First-principles data

At the PBE+D3(BJ) level, ordered Ti0.5Zr0.5S2 (P3m1) (uniaxially strained by +0.75% along [11-20]) shows a V/N of 20 Å³ per atom.

According to PBEsol, ordered TiGe0.5Si1.5 (P2/c) (biaxially strained by -1% in the (001) plane) has a V/N of 14 Å³ per atom.

At the PBEsol level, Mg2CuCd intermetallic (Fm-3m) shows an enthalpy of formation of -0.1 eV atom⁻¹.

According to PBE+D3, Ca3Ga8 intermetallic (Immm) (biaxially strained by +2% in the (001) plane) has a DOS within ~0.4 eV of E_F of 0.358 states/eV per atom.

According to PBE, niobium tungsten silicide (NbW2Si6) (C222) has a density of 8.332 g/cc, a mean nearest-neighbour distance of 2.560 Å, a cell parameter a of 4.710 Å, a unit-cell edge length b of 8.100 Å, a unit cell dimension c of 6.573 Å and an average distance from the W site to its 10 nearest neighbors of 2.659 Å.

Experimentally, PbFCl (P4/nmm) has a volume of 20.40 Å³/atom (diffraction). According to revPBE+D3(BJ), matlockite PbFCl (P4/nmm) has a V/N of 21 Å³ per atom.

According to PBEsol, ordered AlP0.5As0.5 (R3m) (biaxially strained by +2.4% in the (0001) plane) (remark: without LO-TO splitting) has a highest optical phonon frequency at Γ of 409 cm⁻¹.

At the PBE level, ordered Hf0.25Zr0.75O2 (Pmm2) (biaxially strained by +0.8% in the (100) plane) (remark: doubtful) shows a harmonic mean of the directional hole effective masses of 1.251 m_0.

As measured, ZnS (phase not stated) has a band gap of 3.6 eV (300 K). At the PBE+D3(BJ) level, 15R-ZnS shows a theoretical energy band gap of 2.3 eV.

In experiments on unstrained Ag (Fm-3m), the density is 10.5 g/cm³ (pure). In experiments on unstrained Ag (P63/mmc), a = 2.886, c = 10 Å (diffraction). At the PBEsol level, 4H-Ag (P63/mmc) (-1.2% biaxial strain in the (0001) plane) shows a cell parameter a of 2.837 Å, a unit cell dimension c of 9.430 Å, a density of 10.90 g/cc, a mean nearest-neighbour distance of 2.837 Å, a distance from silver to the closest atom in its first coordination shell of 2.837 Å and a maximum distance from Ag to its first-shell neighbors of 2.871 Å.

According to PBE, WMnZnAl9 intermetallic (P-6m2) has a density of 4.701 g/cc, a mean nearest-neighbour distance of 2.640 Å, a cell parameter a of 8.771 Å, a unit cell dimension c of 2.900 Å and an average distance from the W site to its 11 nearest neighbors of 2.748 Å.

According to PET-MAD-S 1.6 (machine-learned potential), MoSiC2 (P3m1) has a wavenumber of the lowest-lying optical phonon at the Brillouin zone centre (negative if imaginary) of 75.84 cm⁻¹.

According to PBE, CaMgF4 (Cmc21) (at 16 GPa) has a V/N of 11 Å³ per atom.

At the rev-vdW-DF2 level, Ge2Pb3C3Sn2 (P3m1) shows a V/N of 23 Å³ per atom.

According to LDA, InTlS2-III has an isotropic shear modulus μ (Hill approximation) of 27.43 GPa, a Young's modulus E in the Hill approximation of 71.34 GPa, a c11 of 96.84 GPa, a c12 of 43.34 GPa, a c13 of 40.64 GPa and a c33 of 92.88 GPa.

At the vdW-DF-cx level, PbZrO3 (Pnma) shows a theoretical energy band gap of 2.7 eV.

According to rev-vdW-DF2, AlGaBN3 (Cmcm) has a cell parameter a of 2.906 Å, a unit-cell edge length b of 15.94 Å, a unit cell dimension c of 5.218 Å, a density of 4.110 g/cc and a mean nearest-neighbour distance of 1.659 Å.

At the MACE-MPA-0 (machine-learned potential) level, PtCu5Sn6 intermetallic (C2/m) shows an enthalpy of formation of -0.1 eV atom⁻¹.

According to PBEsol, ordered Sn0.5Ge0.5 (P63mc) has a V/N of 29 Å³ per atom.

In experiments on TiS2 (P-3m1), the volume is 19.14 Å³/atom (diffraction). According to r²SCAN+rVV10, titanium sulfide (TiS2) (P-3m1) has a V/N of 19 Å³ per atom.

According to PBE, ordered Ge0.1Si0.9 (R3m) (biaxially strained by -1.5% in the (0001) plane) has a strain along the (0001) plane normal of 0.618 %.

Experiment gives PdTe2 (P-3m1) a volume of 23.90 Å³/atom (113 K, diffraction). At the rev-vdW-DF2 level, palladium telluride (PdTe2) (Pa-3) shows a V/N of 24 Å³ per atom.

In experiments on La2Sn2O7 (Fd-3m), the optical gap is 3.93 eV (cubic, hydrothermal powder, 13 nm crystallites, from absorption edge, UV-vis diffuse reflectance). At the HSE06@PBE level, lanthanum tin oxide (La2Sn2O7) (Fd-3m) shows a theoretical min. direct gap of 4.411 eV.

At the PET-OMat-S (machine-learned potential) level, In6N5P (P3m1) shows an enthalpy of formation of 0.1 eV atom⁻¹.

According to MACE-MPA-0 (machine-learned potential), lithium tin oxide (Li2Sn2O5) (Ccc2) (uniaxially strained by +1% along [010]) has a V/N of 16 Å³ per atom.

According to PBEsol, lanthanum iron aluminum oxide (La3FeAl2O9) (P4/mmm) (external pressure of 12 GPa) has a V/N of 10 Å³ per atom.

According to PET-OMat-S (machine-learned potential), Si3NbC4 (Cmmm) has a V/N of 9 Å³ per atom.

At the LDA level, Ga5ScN6 (R3) shows an electron effective mass m* of 0.22 m_0.

At the r2SCAN level, MgMnRu3O8 (P63mc) shows a magnetic moment of 0.0 μ_B/atom.

At the HSE06@PBE level, a 2D slab of W2HfS3Se3 (in-plane strain: +1.5%, biaxial) shows a theoretical energy band gap of 0.7 eV.

According to GFN1-xTB (tight binding), ReNb3S4Se4 (P3m1) (biaxially strained by -1% in the (0001) plane) (remark: doubtful: it relaxed to a cell whose proportions differ from the given one's by over 8%) has a theoretical energy band gap of 0.0 eV.

At the PW91 level, TaNbMo3 intermetallic (Cm) (uniaxially strained by +2% along [010]) shows a DOS within ~0.2 eV of E_F of 0.552 states/eV per atom.